First-principles data

At the PBEsol level, the (100) PtAg3 surface (space group I4/mmm) (film thickness 4.0 Å) shows a surface energy of 1.36 J/m².
At the HSE06 level, GaAl3Sb2As2 (space group Amm2) shows a volume of 26.0 Å³ per atom.
According to r2SCAN, the (11-20) Nb2CuC surface (space group P63/mmc) (film thickness 6.2 Å) has a density of states within about 0.2 eV of the Fermi level of 0.736 states/eV per atom.
According to r2SCAN, the (110) Nb5Pd4As4 surface (space group I4/m) (film thickness 22.2 Å) has a work function of 4.13 eV.
At the r2SCAN level, Sb on the Pb site in Sc5Pb3 (space group P63/mcm) (1 of 12 replaced) shows a lattice constant a of 8.514 Å, a lattice constant c of 6.172 Å, a mean distance from the doped site to its 11 nearest neighbours of 3.177 Å and a change in volume per atom of -0.470 %.
According to MS0, Ag2Ga2SeTe3 (space group C2) has a volume of 28.7 Å³ per atom.
At the HSE06 level, the (110) TaPt5 surface (space group C2/m) (film thickness 14.1 Å) shows a work function of 5.33 eV.
At the r²SCAN+D3(BJ) level, the (100) surface of Cs2MoOF5 (space group I4mm) (12.9 Å film) shows a largest spin moment on one atom of 0.522 μB.
At the PBEsol level, neutral Li at an interstitial site in Ga3AlP2Sb2 (space group Amm2) (calculated in a cell of 32 atoms) shows a calculated gap between filled and empty levels of 0.000 eV.
According to HSE06, In substituting for Ge (next to 2 Ir and 2 Ni) in La2Ni3IrGe4 (space group Cmm2) (1 in 12) has a density of states within about 0.4 eV of the Fermi level of 0.446 states/eV per atom.
At the r2SCAN level, SrAgZn2In (space group Imm2) shows a volume of 22.7 Å³ per atom.
According to r2SCAN, Ir on the Ru site in Ca2LaRuO6 (space group R-3) (1 of 4 replaced) has a calculated widest gap near the Fermi level of 0.207 eV and a calculated gap between filled and empty levels of 0.042 eV.
At the r2SCAN level, Zr5NbPt2 (space group P-4m2) shows a density of 9.945 g/cm³, a mean distance to the nearest neighbour of 2.753 Å, a lattice constant a of 5.413 Å, a lattice constant c of 5.352 Å, a mean distance from Nb to its 14 nearest neighbours of 3.128 Å and a mean distance from Zr to its 14 nearest neighbours of 3.135 Å.
At the PET-OMAD-S (machine-learned potential) level, ScNb2B4 (space group Immm) shows a volume of 10.5 Å³ per atom.
According to r²SCAN+D3(BJ), the (10-11) surface of Lu2O3 (space group R-3c) (9.2 Å film) has a calculated smallest direct gap of 3.425 eV. Experiment gives bulk Lu2O3 (Ia-3) a band gap of 5.5 eV (optical edge).
At the HSE06 level, the (100) InAl4As3Sb2 surface (space group C2) (film thickness 18.8 Å) shows a calculated band gap of 1.17 eV.
At the mBEEF level, Sc6CoNiIn4 (space group I4/mmm) shows a net magnetic moment of 0.04 μB per atom.
According to PBEsol, MgLa2N2 (space group I4/mmm) has a density of states within about 0.2 eV of the Fermi level of 0.383 states/eV per atom, a shear modulus (Hill average) of 56.79 GPa, a Young's modulus (Hill average) of 141.5 GPa, an elastic constant C11 of 167.1 GPa, an elastic constant C12 of 72.87 GPa and an elastic constant C13 of 57.33 GPa.
At the HSE06 level, the (110) Ag2In3Sn2 surface (space group C2/m) (film thickness 8.4 Å) shows a work function of 4.02 eV.
At the LDA level, the (10-10) NaN3 surface (space group R-3m) (film thickness 6.3 Å) shows an ionization potential of 5.50 eV.
According to PBEsol+D3(BJ), the (11-20) CsPbBiCl6 surface (space group P312) (film thickness 14.6 Å) has an electron affinity of 3.31 eV.
According to MS-PBEl, Sc on the Ta site (next to 4 Nb and 4 Ta) in ordered Ta0.6Nb0.4 (space group I4/mmm) (1 of 15 replaced) has a density of states within about 0.4 eV of the Fermi level of 1.341 states/eV per atom.
At the HSE06 level, N on the S site (site 2 of 3) in a sheet of HfPt2S3Se3 (1 of 9 replaced) (remark: doubtful: it includes the strain energy of another functional's geometry) shows a substitution energy of 3.38 eV.
According to r2SCAN, a neutral vacancy on the F sublattice (next to 2 Cd) in CsK2CdF5 (space group Immm) (pure-element reservoirs, 36-atom supercell) has a formation energy of 5.50 eV.
At the PBEsol level, Rb2TeSe2 (space group Cmc21) shows a transverse speed of sound in a polycrystal of 1.629 km/s and an elastic Debye temperature of 167.4 K.
At the PBEsol level, Fe4OF7 (space group Imm2) shows a largest spin moment on one atom of 3.596 μB.
At the TM level, Hg2Zn4SeTe5 (space group Cm) shows a calculated widest gap near the Fermi level of 0.494 eV and a calculated gap between filled and empty levels of 0.494 eV.
According to TM, Ca on the Mg site in MgHf2Zr (space group P4mm) (1 of 9 replaced) (remark: doubtful: it includes the strain energy of another functional's geometry) has a substitution energy of 0.98 eV.
At the HSE06 level, NbRuNiAl (space group I-4m2) shows a density of states within about 0.4 eV of the Fermi level of 0.222 states/eV per atom.
At the PBEsol level, Se substituting for Te (7-fold site) in CuAu2Te4 (space group C2/m) (1 in 16) shows a density of states within about 0.4 eV of the Fermi level of 0.485 states/eV per atom.
At the HSE06 level, SrNiSiN (space group P4/nmm) shows a density of states within about 0.4 eV of the Fermi level of 0.229 states/eV per atom.
At the HSE06 level, B2PSb (space group R3m) shows a calculated band gap of 0.90 eV.